Simulation summary

Calculations on In1 Pt2 Sr2 [Cmmm] with DFT-r2SCAN yield a density of 8.51 g/cm3, a crystal binding energy relative to isolated atoms of 4.30 eV/atom and a total density of states (TDOS) at E_F of 0.41 per eV per atom.
With DFT-r2SCAN, we obtain for Cu2Pd4ThO8 [I4/mmm] (remark: the magnetic order is undecided) a maximum atomic magnetic moment μ_max of 0.57 μ_B, a saturation magnetic polarisation J_s of 0.11 T and an energy by which FM order is favored over the best competing order of 0.0 meV per magnetic atom.
Calculations on Ca1 H1 O2 V1 [P4/mmm] (transition: Néel) with PBE+U linear response yield a Curie-Weiss temperature from linear response of -648 K, an energy width of the spin-wave dispersion from a linear-response (LR) calculation of 195 meV and a spin-wave speed c from linear-response exchange parameters of 75.9 km s⁻¹.
With r2SCAN+rVV10, we obtain for Ar1 F4 Ni1 [P2₁/c] a density of 3.17 g/cm3, an E_hull (compound itself excluded from the hull) of 49 meV/atom, a crystal binding energy relative to isolated atoms of 2.72 eV/atom and a total density of states (TDOS) at E_F of 0.38 per eV per atom.
With DFT-r2SCAN, we obtain for Fe2 Ga1 H4 Mn1 O8 [P2₁] an E_f of -1.55 eV/atom.
Calculations on TaAs [I41md] with DFT-r2SCAN yield an elastic shear modulus of 104 GPa and a Young's modulus of 264 GPa.
Calculations on Gd2 S4 Y1 [P4/mmm] with DFT-r2SCAN yield a cell volume per atom of 24.1 Å^3/atom.
Calculations on Li4BaMgTe4 [P2/m] with HSEsol yield a computed VBM–CBM gap of 2.41 eV.
With r2SCANh, we obtain for B1 La3 N4 [Pnma] a cell volume per atom of 15.4 Å^3/atom.
Calculations on Br4 Cl2 Ge1 Tl2 [Imm2] with r2SCAN, on the structure from rev-vdW-DF2 yield a high-frequency dielectric constant calculated with r2SCAN of 4.65.
Calculations on Cu3MoO6 [R-3] with a learned potential, which relaxed it where DFT didn't yield a volume V from ML-potential-only geometry optimization of 10.87 Å^3/atom, a ΔE_f (MLIP-only relaxation) of -1.014 eV/atom and a MLIP E_hull (MLIP-relaxed structure) of 249 meV/atom.
Calculations on As2 K1 Te1 [Pnma] with DFT-HSE06 yield a computed minimum vertical gap between the valence and conduction bands of 1.51 eV.
With DFT-r2SCAN, we obtain for Co3 Fe2 Sc1 [R3m] a net spin moment of 1.64 μ_B/atom.
Calculations on Li2 Pd1 Sb2 [P2₁/c] with r2SCAN+rVV10 yield an incompressibility of 52 GPa.
With DFT-HSE06, we obtain for Cs2AgVCl6 [P-3m1] a computed minimum vertical gap between the valence and conduction bands of 2.58 eV.
With r2SCAN+U, we obtain for Ni1 O2 Zn1 [R-3m] an incompressibility of 202 GPa.
In experiments on Ag1 Bi1 S2 (P-3m1), the volume is 22.79 Å³/atom (diffraction). With r2SCAN+D4, we obtain for Ag1 Bi1 S2 [R-3m] a cell volume per atom of 21.9 Å^3/atom.
With DD-r2SCANH with spin-orbit coupling, we obtain for Na5Au(CO3)3 [P-1] a DD-r²SCANH direct–fundamental gap difference E_g,dir − E_g of 0.00 eV.
With r2SCAN+rVV10, we obtain for Br2 Cl5 Sc1 Zr2 [C2] a cell volume per atom of 25.4 Å^3/atom.
With DFT-PBE, we obtain for PrBeSi [P63/mmc] a cell volume per atom of 19.6 Å^3/atom.
Calculations on Cl5 Nb1 O1 V1 [Cc] with DFT-PBE yield a cell volume per atom of 25.3 Å^3/atom.
With DFT-r2SCAN, we obtain for Lu2MgHfO6 [R3] a computed VBM–CBM gap of 5.18 eV.
With DFT-HSE06, we obtain for I2 Pt2 Se1 [I-4m2] a computed VBM–CBM gap of 1.05 eV.
With r2SCAN+U, we obtain for MnCl2 [P-3m1] a maximum atomic magnetic moment μ_max of 4.52 μ_B, a saturation magnetic polarisation J_s of 0.43 T and an energy by which FM order is favored over the best competing order of -21 meV per magnetic atom.